{"compound": "Zr3CoNi2Ga3 intermetallic", "space_group": "P-62m, hexagonal", "method": "r2SCAN", "crystallographic density Dx [g/cm³]": 7.847, "average nearest-neighbour interatomic distance [Å]": 2.572, "unit-cell parameter a [Å]": 6.835, "cell length c [Å]": 3.447, "⟨dNN⟩ (Ga site, 12-fold coordination) [Å]": 2.821}
{"compound": "TiNbAl intermetallic", "space_group": "P63/mmc, hexagonal", "method": "rev-vdW-DF2", "DOS within ~0.2 eV of EF [states/eV per atom]": 0.476}
{"compound": "strontium platinum zinc silicide SrPtZn2Si", "space_group": "I4mm, tetragonal", "method": "PET-OMAD-S (machine-learned potential)", "VRH shear modulus G [GPa]": 33.78, "modulus of elasticity (Hill average) [GPa]": 89.24, "C11 [GPa]": 132.4, "C12 [GPa]": 37.75, "C13 [GPa]": 68.46, "C33 [GPa]": 141.9}
{"compound": "Be2CdZn2S5", "space_group": "R3m", "system": "+3% biaxial strain in the (11-20) plane", "method": "HSE06", "remark": "without LO-TO splitting", "highest-frequency Γ mode without LO–TO splitting [1/cm]": 610}
{"compound": "F", "space_group": "C2/m, monoclinic", "system": "under 3 GPa pressure", "method": "HSE06+D3", "volume [A^3/atom]": 12.4}
{"compound": "M-YTaO4", "space_group": "C2/c", "system": "at 1.5 GPa", "method": "PBEsol", "remark": "without LO-TO splitting", "highest-frequency Γ mode without LO–TO splitting [1/cm]": 809, "experiment": "YTaO4 (C2/c) at ambient pressure: highest zone-centre phonon 825 cm⁻¹ (powder, Raman at room temperature)"}
{"compound": "CaLa2Te3", "space_group": "P-3m1", "method": "PET-OMat-S (machine-learned potential)", "remark": "without LO-TO splitting", "highest-frequency Γ mode without LO–TO splitting [1/cm]": 160}
{"compound": "ordered Ga0.25Al0.75N", "space_group": "C2/m, monoclinic", "system": "under 8 GPa pressure", "method": "HSE06+BSE", "real part of the complex refractive index at 589 nm with excitonic effects": 2.363}
{"compound": "Li2CdI4", "space_group": "P-42m", "system": "+2.4% biaxial strain in the (001) plane", "method": "LDA", "remark": "without LO-TO splitting", "highest-frequency Γ mode without LO–TO splitting [1/cm]": 331}
{"compound": "ordered Mg0.8Zn0.2O", "space_group": "R-3m, rhombohedral", "method": "PET-MAD-S 1.6 (machine-learned potential)", "bulk modulus [GPa]": 163}
{"compound": "alpha-AgGaO2", "method": "r2SCAN", "unit-cell parameter a [Å]": 2.991, "cell length c [Å]": 18.64, "crystallographic density Dx [g/cm³]": 7.232, "average nearest-neighbour interatomic distance [Å]": 2.024, "average bond length from Ga to its 6 closest atoms [Å]": 1.998, "experiment": "a = 2.989, c = 18.534 Å (3-layer polytype, powder)"}
{"compound": "palladium telluride PdTe", "space_group": "P42/mmc, tetragonal", "method": "HSE06", "DOS within ~0.2 eV of EF [states/eV per atom]": 0.113}